Sn5Ru6P (space group Immm) was studied in HSEsol, where its atomic volume equals 15.3 Å3/atom. RuTa2 (space group C2/m) was studied in r2SCAN meta-GGA, where its atomic volume equals 16.5 Å3/atom. Ti5Ge (space group P-62m) was studied in r2SCAN+rVV10, where its atomic volume equals 16.4 Å3/atom. MnCu2SiS3Se (space group Cm) (P = 5 GPa) was studied in DFT (PBEsol), where its atomic volume equals 17.6 Å3/atom. Within MEAM (force field), A15 NiV3 (under uniaxial strain of -1% in the [111] direction) is found to have an atomic volume of 13.1 Å3/atom. CuTa9 (space group Cmmm) (P = 3 GPa) was studied in DFT (PBEsol), where its atomic volume equals 16.9 Å3/atom. Sc2RuBi3O9 (space group P-3m1) was studied in SevenNet-l3i5 (machine-learned potential), where its atomic volume equals 13.5 Å3/atom. BaSiN2O8 (space group C2/m) was studied in r2SCAN meta-GGA, where its atomic volume equals 10.7 Å3/atom. TaHf2ZrSi4 (space group Pmmm) was studied in PET-OMAD-S (machine-learned potential), where its atomic volume equals 16.8 Å3/atom. Within SevenNet-0 (machine-learned potential), BaIrGa2 (space group R-3m) is found to have an atomic volume of 23.8 Å3/atom. Within PET-OMat-S (machine-learned potential), AuAgCe2Si2 (space group P3m1) (under uniaxial strain of -3% in the [1-100] direction) (remark: doubtful) is found to have an atomic volume of 22.0 Å3/atom. Within mBEEF, Mo2VSi3C6 (space group P3m1) (under uniaxial strain of +3% in the [1-100] direction) is found to have an atomic volume of 11.3 Å3/atom. Cu2Si3 (space group P-3m1) was studied in DFT (PBEsol), where its atomic volume equals 14.4 Å3/atom. Within r2SCAN+D3(BJ), AgCl4 (space group C2/m) is found to have an atomic volume of 27.5 Å3/atom. Ge2H6Cl5SeTa (space group Cmc2_1) was studied in HSE06+D3, where its atomic volume equals 21.6 Å3/atom. orthorhombic perovskite potassium niobate (P = 5 GPa) was studied in PET-OMAD-S+D3(BJ) (machine-learned potential), where its atomic volume equals 12.2 Å3/atom. In experiments on KNbO3 (Amm2) at ambient pressure, the volume is 12.94 Å³/atom (diffraction). Within PET-OMAD-S (machine-learned potential), ordered Ge0.25Sn0.75Te0.25Se0.75 (space group Imma) (Imma configuration, 42% heteroatomic pairs) is found to have an atomic volume of 26.3 Å3/atom. Within r2SCAN+SOC, RuTi2Ge2 (space group P4/mbm) is found to have an atomic volume of 15.4 Å3/atom. GaAlNP (space group Pmn21) was studied in r2SCAN+D3(BJ), where its atomic volume equals 15.1 Å3/atom. Pb2Sn3O8 (space group C2/m) was studied in r2SCAN-L, where its atomic volume equals 15.7 Å3/atom. Ni6Mn5Si (space group Immm) was studied in r2SCAN meta-GGA, where its atomic volume equals 12.1 Å3/atom. Within DFT (PBEsol), Bi2YS4Cl (space group C2/m) (at 0.5 GPa) is found to have an atomic volume of 23.3 Å3/atom. Ni4Rh3PdAs2P2 (space group Pmm2) was studied in r2SCAN meta-GGA, where its atomic volume equals 12.7 Å3/atom. Ba2SrRu3O9 (space group R-3m) was studied in r2SCAN meta-GGA, where its atomic volume equals 13.4 Å3/atom. CoCr8 (space group I4/mmm) (under biaxial strain of +1.5% in the (001) plane) was studied in DFT (PBEsol), where its atomic volume equals 11.3 Å3/atom. NiSiP2 (space group P-4m2) was studied in MACE-MPA-0 (machine-learned potential), where its atomic volume equals 16.9 Å3/atom. Within r2SCAN+D3(BJ), AsFCl2 (space group Cm) (remark: doubtful: it relaxed to a cell whose proportions differ from the given one's by over 8%) is found to have an atomic volume of 25.6 Å3/atom. Y5Ge3 (space group P6_3/mcm) (P = 6 GPa) was studied in DFT-LDA, where its atomic volume equals 22.1 Å3/atom. CrTiTaC3 (space group Imm2) was studied in r2SCAN meta-GGA, where its atomic volume equals 10.3 Å3/atom. Within SevenNet-0 (machine-learned potential), Bi2RuTiO8 (space group Amm2) is found to have an atomic volume of 13.6 Å3/atom. Sn2PbSr3O9 (space group P-3m1) was studied in HSE06 hybrid DFT, where its atomic volume equals 13.9 Å3/atom. Ni2Np (space group R-3m) was studied in DFT (PBEsol), where its atomic volume equals 13.8 Å3/atom. In experiments on Ni2Np (Fd-3m), the volume is 14.90 Å³/atom (diffraction).